Calculated properties

Task: estimate the r²SCAN result for Ti2Be2Ge (Cmmm).
Answer: calculated band gap 0.0 eV

Q: What does r2SCAN+D4 give for antimony oxybromide (SbOBr) (C2/m)?
A: The calculated band gap is 2.3 eV.

As measured, TlInSe2 (I4/mcm) has a band gap of 1.21 eV (single crystal, indirect).
Q: What does an optimally tuned hybrid with spin-orbit coupling give for tetragonal TlInSe2 (I4/mcm)?
A: The calculated band gap is 1.1 eV.

Task: estimate the an optimally tuned hybrid with spin-orbit coupling result for In2Ga4O9 (C2/m).
Answer: calculated band gap 4.5 eV

Task: estimate the DD-r2SCANH with spin-orbit coupling result for actinium bromide (AcBr3) (P6_3/m).
Answer: calculated band gap 6.1 eV

Q: What does r²SCAN give for ZnTi2HfB4 (Pmmm)?
A: The calculated band gap is 0.0 eV.

Q: What does HSE06 give for ULi4O5 (I4/m)?
A: The calculated band gap is 4.1 eV.

Q: What does GW (G0W0@r2SCAN) give for LiSbS2 (C2/m) (start: r²SCAN)?
A: The calculated band gap is 2.5 eV.

Task: estimate the HSE06 result for Hg2AsI (Pmma).
Answer: calculated band gap 1.0 eV

Q: What does r²SCAN give for cubic double perovskite UZnBa2O6?
A: The calculated band gap is 1.9 eV.

Experimentally, TiO2 (Pbcn) has an optical gap of 3.18 eV (nanostructure, roughly, taken as an indirect gap, at an unstated temperature, by EELS and diffuse reflectance, on a nanocrystalline powder).
Task: estimate the HSE06 result for columbite titanium dioxide.
Answer: calculated band gap 4.2 eV

Q: What does HSE06 give for VCdO3Cl (Pnma)?
A: The calculated band gap is 4.0 eV.

When HgCuSCl (orthorhombic) is measured, the band gap is 1.52 eV (298 K).
Q: What does HSE06 give for HgCuSCl (Pmma)?
A: The calculated band gap is 2.0 eV.

Q: What does HSE06 give for Ba2SeCl2 (P-3m1)?
A: The calculated band gap is 4.3 eV.

Task: estimate the HSE06 result for ZnCuS2 (P-3m1).
Answer: calculated band gap 0.0 eV

Task: estimate the HSE06 result for ordered SbOI0.5Cl0.5 (P-1).
Answer: calculated band gap 3.0 eV

Q: What does HSE06 give for potassium sulfate (K2SO4) (Fddd)?
A: The calculated band gap is 6.8 eV.

Q: What does r²SCAN give for BiAl3Cd2Ba4K (P-6m2)?
A: The calculated band gap is 0.0 eV.

Q: What does G0W0 with spin-orbit coupling give for CdCs3Cl5 (I4/mcm)?
A: The calculated band gap is 6.7 eV.

Task: estimate the HSE06 result for YHI2 (P6_3/mmc).
Answer: calculated band gap 3.6 eV

Task: estimate the HSE06 result for MgGa2Sb2Te (P63/mmc).
Answer: calculated band gap 0.0 eV

Task: estimate the G0W0 with spin-orbit coupling result for NaGaH4 (Cmcm).
Answer: calculated band gap 7.7 eV

When InP (F-43m) is measured, the band gap is 1.35 eV (300 K).
Task: estimate the r2SCAN+rVV10 result for cubic indium phosphide (F-43m).
Answer: calculated band gap 1.1 eV

Q: What does r²SCAN give for NiLaH3 (Pm-3m)?
A: The calculated band gap is 0.0 eV.

Q: What does HSE06 give for Cr2NiSe2S2 (C2/m)?
A: The calculated band gap is 1.4 eV.

Task: estimate the r²SCAN result for HfTi2S6 (P21/m).
Answer: calculated band gap 0.5 eV

Q: What does HSE06+D3 give for ScNaCl4 (P2/c)?
A: The calculated band gap is 5.3 eV.

In experiments on RuAsS (P21/c), the optical gap is 1.2 eV (arsenopyrite type, 298 K, approximate, diffuse reflectance).
Task: estimate the r²SCAN result for ruarsite (RuAsS) (P21/c).
Answer: calculated band gap 1.0 eV

Q: What does optB86b-vdW give for PtTeICl (P2_1/m)?
A: The calculated band gap is 0.2 eV.

In experiments on Rb2LiVO4 (Cmc21), the optical gap is 3.8 eV (at an unstated temperature, by diffuse reflectance, on a polycrystalline sample).
Q: What does HSE06 give for Rb2LiVO4 (Cmc21)?
A: The calculated band gap is 5.6 eV.

When CdMoTeO6 (P-421m) is measured, the band gap is 3.59 eV (tetragonal).
Task: estimate the G0W0 with spin-orbit coupling result for cadmium telluromolybdate (CdMoTeO6) (P-42_1m).
Answer: calculated band gap 5.0 eV

Q: What does r²SCAN give for sodium lutetium fluoride (NaLuF4) (I4/mcm)?
A: The calculated band gap is 7.0 eV.